At the HISS level, AlCa2NbO6 (010) [P21/c] (t_film = 5.4 Å) shows a calculated band-gap energy of 5.38 eV.

According to LDA, iron monoaluminide (FeAl) [Imma] has a calculated band-gap energy of 0.00 eV. Experiment gives FeAl (Pm-3m) a band gap of 0 eV (metallic, no gap).